PBEsol predicts that hexagonal CInMnTi [No. 186] has a bulk modulus of 150 GPa.

PBEsol gives tetragonal CoP2U [No. 129] (+3% strain along the [001] axis, no transverse cell relaxation) a net magnetic moment of 0.53 μB per atom.

HSE06 predicts that Pb2MnNSb [P4/mmm] (remark: not the ground state; doubtful: it includes the strain energy of another functional's geometry) has a formation energy of 0.17 eV per atom.

LDA predicts that monoclinic Ge4NiPt3Zr4 [No. 6] (remark: doubtful: it includes the strain energy of another functional's geometry) has a formation energy of -1.01 eV per atom.

MACE-MPA-0 (machine-learned potential) predicts that orthorhombic BrClO2Rb6 [No. 65] has a shear modulus (Hill average) of 9.56 GPa, a Young's modulus (Hill average) of 24.49 GPa, a Poisson's ratio (Hill average) of 0.281, a longitudinal speed of sound in a polycrystal of 3.086 km/s, a transverse speed of sound in a polycrystal of 1.704 km/s and an elastic Debye temperature of 175.7 K.

MACE-MPA-0 (machine-learned potential) predicts that tetragonal Co3Fe3Pd2 [No. 99] (at a pressure of 12 GPa) has a volume of 11.9 Å³ per atom.

HSEsol gives C12H12Se4 [C2/m] (at 4.5 GPa) a theoretical band gap of 1.93 eV.

PBEsol predicts that Fe2Co9Pd [P3m1] (+1% uniaxial strain along [0001]) has a spin polarisation near the Fermi level of -43.86 %, a largest spin moment on one atom of 2.550 μB, an energy relative to the unstrained cell of 1.121 meV/atom and a uniaxial stress, positive in tension of 3.221 GPa.

HSE06 predicts that TiGeO4 [I-4] (-0.75% biaxial strain in the (001) plane) has a mean electron effective mass of 2.16 electron masses.

SevenNet-l3i5 (machine-learned potential) gives orthorhombic Cr2HfN [No. 65] a formation energy of -0.42 eV per atom.

r2SCAN+D3(BJ) gives Kr [Fm-3m] a mean electron effective mass of 0.47 electron masses. As measured, Kr (solid, Fm-3m) has an electron mass of 0.5 m_e (from Wannier series of methyl iodide impurity, impurity absorption spectra).

PBEsol predicts that orthorhombic Hf6TaZr [No. 38] has a formation energy of 0.09 eV per atom.

PET-OMat-S (machine-learned potential) gives hexagonal MnNi3 [No. 194] a bulk modulus of 167 GPa.

AM05 gives triclinic N4S3SeSr10 [No. 1] (-3% equibiaxial strain in (010)) a mean electron effective mass of 0.28 electron masses.

r2SCAN gives orthorhombic Ge2O8SiTi [No. 65] (at the lattice parameters of SnGe2SiO8) a mean distance to the nearest neighbour of 1.865 Å and a mean distance from the Ti site to its 6 nearest neighbours of 1.970 Å.

HSE06+BSE predicts that rhombohedral HfLa2O6Sr [No. 148] (remark: doubtful) has a binding energy of the lowest direct exciton of 0.656 eV, an energy of the lowest bright exciton of 5.160 eV and a refractive index at 589 nm with excitons of 2.126.

PBEsol+SOC predicts that tetragonal FeMg2NPd [No. 123] has a density of states within about 0.2 eV of the Fermi level of 0.481 states/eV per atom, a largest spin moment on one atom of 0.167 μB and a largest orbital moment on one atom, in size of 0.006 μB.

r2SCAN gives tetragonal F4KLa [No. 123] an elastic constant C33 of 75.11 GPa, an elastic constant C44 of 23.29 GPa, a Poisson's ratio (Hill average) of 0.286, a longitudinal speed of sound in a polycrystal of 4.911 km/s, a transverse speed of sound in a polycrystal of 2.686 km/s and an elastic Debye temperature of 346.5 K.

r2SCAN predicts that rhombohedral C2Hf2Ta [No. 166] has a formation energy of -0.86 eV per atom.

MEAM (force field) gives monoclinic Co5Cu [No. 10] (+3% equibiaxial strain in (010)) a volume of 11.7 Å³ per atom.

HSE06 gives Na2SrBe2F8 [R-3m] (+2.4% shear strain between [11-20] and [1-100]) a theoretical band gap of 9.39 eV.

HSE06 predicts that tetragonal As4La2MnPt3 [No. 115] (alternating spin-up and spin-down (001) planes) has a theoretical band gap of 0.00 eV.

PBEsol predicts that Ta2Pd2GeSi [Pmc21] has a bulk modulus of 213 GPa.

r2SCAN gives rock-salt SnTe [Fm-3m] a volume of 32.4 Å³ per atom. Experiment gives SnTe (Fm-3m) a volume of 31.11 Å³/atom (diffraction).

r2SCAN gives Sc5Sb4Se [I4/m] an elastic constant C33 of 167.6 GPa, an elastic constant C44 of 32.83 GPa, a Poisson's ratio (Hill average) of 0.244, a longitudinal speed of sound in a polycrystal of 4.971 km/s, a transverse speed of sound in a polycrystal of 2.892 km/s and an elastic Debye temperature of 329.2 K.

r2SCAN predicts that tetragonal O3W [No. 130] (under uniaxial strain of -1.5% in the [001] direction) (remark: doubtful: the cell's symmetry or starting geometry may have kept it from a lower structure) has a hole mass (harmonic mean over directions) of 1.609 m_e, a median energy of the optical transitions of 4.967 eV and an energy relative to the unstrained cell of 5.908 meV/atom.

MACE-MPA-0 (machine-learned potential) predicts that tetragonal CoIrSc4 [No. 123] has a lowest optical phonon at the zone centre (negative if imaginary) of 51.93 cm⁻¹.

mBEEF gives tetragonal Nb5Se2 [No. 139] (at the lattice parameters of Nb5Te2) a density of states within about 0.2 eV of the Fermi level of 0.885 states/eV per atom.

PBEsol predicts that tetragonal AgCu2Sb [No. 123] (remark: without LO-TO splitting) has a highest zone-center phonon frequency of 169 cm⁻¹.

MACE-MPA-0 (machine-learned potential) predicts that hexagonal MoNi3 [No. 194] has a formation energy of -0.05 eV per atom.

LDA predicts that tetragonal Fe9GaSc2 [No. 123] has a theoretical band gap of 0.00 eV.

HSE06 gives orthorhombic Sn [No. 63] a theoretical band gap of 0.35 eV. Experiment gives Sn (α) a band gap of 0.0 eV (0 K, direct).